crystal & space group & case & method & remark & result & lab value \\
\hline
La$_{2}$Ru$_{2}$GeSi & P4mm & under 4 GPa pressure & PBEsol & without LO-TO splitting & top zone-centre optical mode 362 cm-1 & - \\
GdCuMnGe2 & I-4m2 & -2.4% biaxial strain in the (100) plane & MVS & - & magnetization M 2.17 μ_B/atom & - \\
anticotunnite Li$_{2}$O & - & - & r2SCAN & - & length of lattice vector a 5.044 Å; b lattice parameter 3.096 Å; c-axis lattice parameter 5.822 Å; calculated density 2.183 g cm⁻³; ⟨d$_{NN}$⟩ 1.943 Å & Li2O (Fm-3m): density = 2010 kg/m³ (298 K, theoretical density) \\
potassium rubidium scandium selenide (K$_{2}$RbSc$_{3}$Se$_{6}$) & Cm & - & WC & doubtful & harmonic mean of the directional hole effective masses 0.448 m0 & - \\
Sc$_{4}$PAsBiSb & P2/m & - & PET-OMat-S (machine-learned potential) & - & cell volume per atom 22.8 Å3/atom & - \\
Cs$_{2}$PbGeBr$_{6}$ & R-3 & under 3 GPa pressure & HSE06 & - & computed direct gap E$_{g}$,dir 1.370 eV & - \\
SrAgIn intermetallic & Imm2 & biaxial ε$_{∥}$ = -2.25%, (001) plane & r2SCAN & - & DOS near E$_{F}$ (about ±0.2 eV) 0.587 states/eV per atom; strain-induced change in total energy 6.342 meV/atom; mean in-plane stress (negative in compression) -1.527 GPa & - \\
BaCaScTaO$_{6}$ & F-43m & - & PBEsol & - & formation enthalpy -3.22 eV per atom & - \\
lithium strontium copper oxide (LiSr$_{2}$CuO$_{4}$) & P4/mmm & - & r2SCAN & - & harmonic mean of the directional hole effective masses 1.039 m0 & - \\
VPd2Au & P4/mmm & - & HSE06 & - & formation enthalpy -0.22 eV per atom & - \\
Y6InSnC2 & Fm-3m & on the lattice of Y6SnGeC2 & r2SCAN & without LO-TO splitting & top zone-centre optical mode 509 cm-1 & - \\
Hf$_{2}$Pt$_{2}$ZnHg intermetallic & C2/m & biaxial ε$_{∥}$ = +1.6%, (001) plane & SevenNet-l3i5 (machine-learned potential) & - & cell volume per atom 18.5 Å3/atom & - \\
LuIr intermetallic & P6$_{3}$/mmc & +2.4% strain applied along the [0001] axis & MACE-MPA-0 (machine-learned potential) & doubtful: it relaxed to a cell whose proportions differ from the given one's by over 8% & strain-induced change in total energy 4.229 meV/atom; uniaxial stress σ (positive in tension) 2.628 GPa & - \\
Sr2HfZrO6 & I4/m & - & PBEsol & - & average electronic part of the relative permittivity 4.581; directionally averaged long-wavelength refractive index 2.140; birefringence (n$_{e}$ − n$_{o}$) 0.034 & - \\
Sc$_{4}$SiSe$_{3}$ & I4/mmm & +1% strain applied along the [100] axis & r2SCAN & - & lowest ω$_{opt}$(Γ) (< 0 if imaginary) 100.3 cm-1 & - \\
CaCo2SiSb & I4mm & +2.4% biaxial strain in the (001) plane & MACE-MPA-0 (machine-learned potential) & - & cell volume per atom 17.4 Å3/atom & - \\
TiRu intermetallic & P4/mmm & - & HSE06 & - & computed E$_{g}$ 0.00 eV & TiRu (B2, Pm-3m): band gap = 0 eV (a metal, no gap) \\
MgZnO2 & R3m & +2% biaxial strain in the (0001) plane, other dimensions held & PBEsol & - & CBM effective mass 0.23 m0 & - \\
LaGa$_{3}$Al intermetallic & I4mm & - & r2SCAN & - & formation enthalpy -0.53 eV per atom & - \\
Cu$_{2}$CdSnSTe$_{3}$ & Cm & - & HSE06 & - & computed E$_{g}$ 0.78 eV & - \\
zinc-blende InP & - & ε$_{biax}$ = +2% in the (110) plane, all other strains zero & LDA+SOC & - & computed direct gap E$_{g}$,dir 0.276 eV & unstrained InP (cubic (-43m), F-43m): band gap = 1.35 eV \\
RuPSe & P21/c & - & r2SCAN & without LO-TO splitting & top zone-centre optical mode 382 cm-1 & - \\
cesium lithium selenide (CsLiSe) & P4/nmm & - & HSE06@PBE & - & computed E$_{g}$ 3.35 eV & - \\
rhombohedral KNbO$_{3}$ & - & - & r2SCAN+D3(BJ)-ATM & without LO-TO splitting & top zone-centre optical mode 589 cm-1 & highest zone-centre phonon = 600 cm⁻¹ (A1(TO) frequency) \\
NaAlSnTe$_{3}$Se & P1 & - & PET-OMat-S (machine-learned potential) & - & formation enthalpy -0.53 eV per atom & - \\
La6Sb2Se3S & C2 & - & LDA & doubtful: it includes the strain energy of another functional's geometry & formation enthalpy -1.78 eV per atom & - \\
KFeO3 & R3 & - & PBEsol & - & v$_{L}$ (polycrystal) 5.911 km/s; transverse acoustic velocity v$_{T}$ in polycrystalline form 3.233 km/s; elastic-constant Debye temperature T$_{D}$ 458.1 K & - \\
HfNbSi$_{2}$As$_{2}$ & P4mm & - & PBEsol & without LO-TO splitting & top zone-centre optical mode 390 cm-1 & - \\
Al$_{4}$AsO$_{3}$ & I4/mmm & - & r2SCAN & without LO-TO splitting & top zone-centre optical mode 758 cm-1 & - \\
CdHg$_{4}$Se$_{2}$Te$_{3}$ & I-4m2 & - & r2SCAN & - & formation enthalpy -0.28 eV per atom & - \\
Mg$_{3}$Zr intermetallic & P4/mmm & - & SCAN+rVV10 & - & cell volume per atom 22.0 Å3/atom & - \\
mercury aluminum indium selenide (HgAlInSe$_{4}$) & I-4 & - & GW (G₀W₀@PBE) & - & computed E$_{g}$ 1.77 eV & - \\